- KNaLa<sub>2</sub>Sn<sub>4</sub>O<sub>12</sub> (Pmm2, no. 25): r²SCAN (remark: doubtful: it includes the strain energy of another functional's geometry) formation energy -2.4 eV per atom
- CsTiBr<sub>3</sub> (P6<sub>3</sub>/mmc, no. 194): GGA-PBE formation energy -1.5 eV per atom
- Ba<sub>2</sub>BiTaO<sub>6</sub> (C2/m, no. 12): SevenNet-0 (machine-learned potential) formation energy -2.6 eV per atom
- 1T-PtSe<sub>2</sub> (P-3m1, no. 164), ultrathin sheet, 1 layer: PET-OMat-S (machine-learned potential) (remark: doubtful: it includes the strain energy of another functional's geometry) formation energy -0.4 eV per atom
- fluorite-type SrF<sub>2</sub>: r²SCAN (remark: doubtful: it includes the strain energy of another functional's geometry) formation energy -4.3 eV per atom; vs measured: formation enthalpy = -1217.1 kJ/mol (cubic, 298 K)
- WTe<sub>2</sub> (Pmn2<sub>1</sub>, no. 31), ultrathin sheet, 1 layer: r2SCAN+rVV10 (remark: doubtful: it includes the strain energy of another functional's geometry) formation energy 0.0 eV per atom
- Pb6C4SnGe (C2): PET-OMat-S (machine-learned potential) formation energy 1.2 eV per atom
- In<sub>2</sub>TeSe, ultrathin sheet: GGA-PBE (remark: doubtful: it includes the strain energy of another functional's geometry) formation energy -0.4 eV per atom
- InGaAs<sub>2</sub> (C2, no. 5): GGA-PBEsol (remark: doubtful: it includes the strain energy of another functional's geometry) formation energy -0.3 eV per atom
- Fe2GeSi (P-6m2): PET-OMat-S (machine-learned potential) formation energy -0.2 eV per atom
- SnSiGe<sub>2</sub>O<sub>8</sub> (Imm2, no. 44): MACE-MPA-0+D3(BJ) (machine-learned potential) formation energy -2.1 eV per atom
- W<sub>2</sub>As<sub>2</sub>IBr (Pm, no. 6): r2SCAN+D3(BJ) formation energy 0.1 eV per atom
- SnSiGe<sub>2</sub> (R3m, no. 160): rev-vdW-DF2 (remark: doubtful: it includes the strain energy of another functional's geometry) formation energy 0.1 eV per atom
- CoNiGe2 (Pmn21): GGA-PBE formation energy -0.3 eV per atom
- NaCl-type ScBi: GGA-PBE (remark: doubtful: it includes the strain energy of another functional's geometry) formation energy -0.7 eV per atom
- CoAgCu<sub>3</sub> (Imm2, no. 44): revPBE (remark: doubtful: it includes the strain energy of another functional's geometry) formation energy 0.3 eV per atom
- HfTiO4 (C2/m): GGA-PBEsol (remark: doubtful) formation energy -3.4 eV per atom; vs measured: HfTiO4 (orthorhombic alpha-PbO2 type, disordered, Pbcn): formation enthalpy = -3.513 eV/atom (powder, 298 K, oxide-melt solution calorimetry with tabulated oxide enthalpies)
- Na<sub>2</sub>LiN<sub>3</sub>O<sub>6</sub> (Imm2, no. 44): r²SCAN (remark: doubtful: it includes the strain energy of another functional's geometry) formation energy -0.9 eV per atom
- 3R-WS2 (R3m): optB88-vdW (remark: doubtful: it includes the strain energy of another functional's geometry) formation energy -1.0 eV per atom; vs measured: WS2 (C7, P63/mmc): formation enthalpy = -259.4 kJ/mol (298.15 K)
- LaNiBN (P4/nmm): GGA-PBE formation energy -1.0 eV per atom
- Au3CuSn4 (C2/m): GGA-PBE (remark: doubtful: it includes the strain energy of another functional's geometry) formation energy -0.1 eV per atom
- SnGeSeTe (Pmn21): WC (remark: doubtful: it includes the strain energy of another functional's geometry) formation energy -0.2 eV per atom
- Li<sub>4</sub>TaNb<sub>3</sub>O<sub>12</sub> (R3, no. 146): MACE-MPA-0+D3(BJ) (machine-learned potential) formation energy -2.7 eV per atom
- ScIn2Al3Mg3O12 (Cm): LAK (remark: doubtful: it includes the strain energy of another functional's geometry) formation energy -3.0 eV per atom